DFT results

compound, space group, system, theory, remark, result, lab value
SrO₂, Cmcm, +0.75% [001] uniaxial strain, r2SCAN, -, first-shell O bond distance (max.) 1.496 angstrom; avg. transverse strain εT -0.188 %, -
Na₂SiS₃, Cmc2₁, -, HSE06, -, calculated bandgap 4.19 eV, -
ordered GaP₀.₂As₀.₈, I4̄m2, -, HISS, -, calculated bandgap 2.12 eV, "GaP0.2As0.8 (alloy, F-43m): band gap 1.65 eV (300 K, direct, electroreflectance)"
TaMo3CN, Imm2, -, r2SCAN+SOC, -, average volume per atom 12.4 Å^3/atom, -
Mo2CuAl, P4/mmm, -, r2SCAN+rVV10, -, density of states within about 0.2 eV of the Fermi energy 0.449 states/eV per atom; avg. Fermi velocity vF 5.962 10⁵ m/s, -
WMo₂S₂Se₄, Cm, -1.2% [010] uniaxial strain, GFN1-xTB (tight binding), without LO-TO splitting, highest Γ-point phonon frequency 381 1/cm, -
InAl₂P₃, Immm, -, PBEsol, without LO-TO splitting, highest Γ-point phonon frequency 322 1/cm, -
BaPt₃O₆, Cmmm, -, PET-OMAD-S (machine-learned potential), without LO-TO splitting, highest Γ-point phonon frequency 672 1/cm, -
Te, P3₁21, +1% [0001] uniaxial strain, r2SCAN, -, min. optical phonon freq. at Γ (imag. as negative) 81.05 1/cm, -
AgGaSeTe, Cc, at p = 6 GPa, HSEsol, -, calculated bandgap 1.46 eV, -
Ta₇Ir, Pm3̄, -, OFR2, -, average volume per atom 17.4 Å^3/atom, -
GaAl₂PBi₂, P3m1, same cell size and shape as GaAl₂PSb₂, MS2, -, density of states within about 0.2 eV of the Fermi energy 0.072 states/eV per atom, -
CsNa₂P, Pmmn, -, HSE06, -, a-axis lattice constant 4.978 angstrom; unit-cell edge length b 6.965 angstrom; lattice parameter c 7.382 angstrom; crystal density 2.723 g/cm3; mean nearest-neighbour distance 3.130 angstrom, -
HfZrAu₄Cu₂Zn₄, C2/m, -, SevenNet-l3i5 (machine-learned potential), doubtful: it relaxed to a cell whose proportions differ from the given one's by over 8%, formation energy per atom -0.30 eV atom⁻¹, -
MgYScPt2, F222, -, r2SCAN, -, calculated bandgap 0.00 eV, -
RbZn₂BO₃Cl₂, R32, at p = 1.5 GPa, DD-RSH-CAM+SOC, -, calculated bandgap 8.63 eV, RbZn2BO3Cl2 (R32) at ambient pressure: optical gap 6.26 eV (UV absorption)
CaSnTi₂O₆, Amm2, -, r2SCAN, without LO-TO splitting, highest Γ-point phonon frequency 835 1/cm, -
Ga₂Al₂PAs₃, R3m, -, PBEsol, -, formation energy per atom -0.39 eV atom⁻¹, -
AlB2-type NbB₂, P6/mmm, +0.8% equibiaxial strain in (101̄0), PET-OMAD-S (machine-learned potential), -, min. optical phonon freq. at Γ (imag. as negative) 390.0 1/cm, -
wurtzite GaP, P63mc, +0.75% biaxial strain in the (10-10) plane, PBEsol, -, average volume per atom 20.3 Å^3/atom, unstrained GaP (F-43m): volume 20.24 Å³/atom (diffraction)
Zr₃Mg, Pmmm, -, optB86b-vdW, doubtful, avg. Fermi velocity vF 2.386 10⁵ m/s, -
TaAs, I4₁md, at p = 4 GPa, PBEsol, -, elastic stiffness c44 99.39 GPa; Poisson's ratio νH in the Hill approximation 0.286; longitudinal wave velocity of the polycrystalline aggregate 5.234 km s⁻¹; shear sound speed (polycrystalline) 2.867 km s⁻¹; θD from elastic constants 372.0 K, -
CsTlIn₂I₄, P2/m, +0.5% [010] uniaxial strain, PBEsol, -, average volume per atom 43.8 Å^3/atom, -
SrMgAu2Sn, I-4m2, -, PBEsol, without LO-TO splitting, highest Γ-point phonon frequency 228 1/cm, -
K4AgCl5, R-3m, -, PBEsol+D3, -, average volume per atom 27.2 Å^3/atom, -
In₂S₃, C2/m, -, r2SCAN0, -, calculated bandgap 2.73 eV, In2S3 (I41/amd): band gap 1.96 eV
Ba₂ZnO₃, Cmc2₁, -, TASK, doubtful, hole conductivity effective mass (directional harmonic mean) 1.373 m_0, -
ordered Zn₀.₂₅Cd₀.₇₅O, Pm3̄m, -, LDA, -, density of states within about 0.4 eV of the Fermi energy 0.201 states/eV per atom, -
Ti₄TaPd₃, P4/mmm, -, r2SCAN+SOC, -, average volume per atom 16.0 Å^3/atom, -
Li₂GeSe₂Te, Imm2, +1.5% equibiaxial strain in (001), HSE06, -, calculated direct band gap 1.922 eV, -
RuCuAl₄, R3̄m, -, HSE06, -, average volume per atom 16.4 Å^3/atom, -
Pb2GeSn, Pmm2, -, optB88-vdW, -, average volume per atom 36.6 Å^3/atom, -